First-principles data

[PBEsol+SOC] UFeS3 (space group Cmcm, orthorhombic), +2.4% uniaxial strain along [001]: density of states within about 0.2 eV of the Fermi energy = 1.401 states/eV per atom, largest local magnetic moment (spin contribution) = 1.525 Bohr magnetons, maximum absolute m_orb over all atomic sites = 1.845 Bohr magnetons
[LDA] Ag2CuAsSe4 (space group Ama2, orthorhombic): density of states within about 0.4 eV of the Fermi energy = 0.537 states/eV per atom
[r²SCAN] NbCoNi2Si5 (space group Imm2, orthorhombic): mass density = 5.553 g/cc, mean nearest-neighbour (NN) spacing = 2.337 Å, unit-cell parameter a = 3.840 Å, b-axis length = 3.847 Å, length of lattice vector c = 16.58 Å, mean bond length between the Nb site and its 10 nearest neighbours = 2.614 Å
[r²SCAN] TiCo2P2 (space group I4/mmm, tetragonal): heat of formation = -0.73 eV per atom
[r2SCAN+D3(BJ)] Al2SeS (space group Cm): calculated minimum direct band gap = 2.716 eV
[PBEsol] CrPt2Zn (space group P4/mmm, tetragonal): density of states within about 0.4 eV of the Fermi energy = 0.676 states/eV per atom, largest local magnetic moment (spin contribution) = 2.129 Bohr magnetons
[DD-RSH-CAM] copper(I) dicyanamide (CuC2N3) (space group Cmcm, orthorhombic), +2.4% shear strain between [001] and [100]: calculated VBM–CBM gap = 4.59 eV
[PET-OMAD-S+D3(BJ) (machine-learned potential)] TlGeS3 (space group P-31m) (remark: without LO-TO splitting): highest phonon wavenumber at q = 0 (without LO–TO splitting) = 379 cm^-1
[HSE06] ScMnC2 (space group P4/nmm): net spin moment = 0.85 μB/atom
[PET-MAD-S 1.6 (machine-learned potential)] ZrSeS (space group P-4m2), -0.5% uniaxial strain along [100]: ΔE vs. the undeformed cell = 0.143 meV/atom, longitudinal stress in uniaxial tension (+) or compression (−) = -0.364 GPa
[PET-OMat-S (machine-learned potential)] IrTi4Al5 (space group P4/mmm): lowest optical-branch frequency at the BZ center (negative for an imaginary mode) = 68.25 cm^-1
[r²SCAN] Ga5Al2N7 (space group Imm2, orthorhombic), Imm2 order with 43% unlike pairs: energy difference ΔE with respect to the Imm2 arrangement having 29% dissimilar-atom pairs = -1.444 meV/atom
[HLE17] ordered MoOI0.5Cl3.5 (space group P1, triclinic), at 2 GPa (remark: doubtful): hole effective mass (harmonic mean over directions) = 2.445 m_e
[PBEsol] Ag2BiAsSe4 (space group Imma), at 3 GPa: average volume per atom = 21.5 Å³ per atom
[G0W0+BSE] AlHfTaO6 (space group P42nm): ground-state direct-exciton binding energy = 0.667 eV, index of refraction n at a wavelength of 589 nm accounting for electron-hole attraction = 2.114
[PBEsol] Ta2Mn3Al (space group Cmmm, orthorhombic), +1.2% biaxial strain in the (001) plane: unit-cell parameter a = 4.241 Å, b-axis length = 12.78 Å, length of lattice vector c = 3.004 Å, mass density = 11.29 g/cc, mean nearest-neighbour (NN) spacing = 2.577 Å, shortest Al nearest-neighbour distance = 2.599 Å
[GLLB-SC] Ba2BiTaO6 (space group C2/m), -1.5% biaxial strain in the (010) plane (remark: doubtful): m_e* = 0.58 m_e
[r²SCAN] MnFe5CoNi (space group Immm, orthorhombic), -3% biaxial strain in the (001) plane: density of states within about 0.2 eV of the Fermi energy = 0.594 states/eV per atom, spin polarization ratio near the Fermi energy = -43.91 %, largest local magnetic moment (spin contribution) = 2.790 Bohr magnetons
[r2SCAN+rVV10] NbZnCd2In3 (space group C2/m): density of states within about 0.2 eV of the Fermi energy = 0.245 states/eV per atom
[r2SCAN+SOC] Pt2In (space group P63/mmc): average volume per atom = 16.9 Å³ per atom
[PBEsol] Hf4Ru3Co (space group Pmmm, orthorhombic), +1% biaxial strain in the (001) plane: average volume per atom = 16.3 Å³ per atom
[LDA] Heusler MnPd2Sb (space group Fm-3m): net spin moment = 1.06 μB/atom; vs expt.: saturation moment per atom = 1.1 μB (powder)
[PBEsol] CrFeIr2 (space group Pmmm, orthorhombic) (remark: doubtful: it relaxed to a cell whose proportions differ from the given one's by over 8%): density of states within about 0.2 eV of the Fermi energy = 0.999 states/eV per atom, average band velocity magnitude at E_F = 3.401 10⁵ m/s, spin polarization ratio near the Fermi energy = -0.15 %, Hill-averaged shear modulus G_H = 173.6 GPa, Young's modulus (Voigt–Reuss–Hill average) = 431.0 GPa, largest local magnetic moment (spin contribution) = 2.303 Bohr magnetons
[HSE06+D3(BJ)] C3H5N3O4 (space group Cc, monoclinic), at 1.5 GPa: calculated VBM–CBM gap = 5.06 eV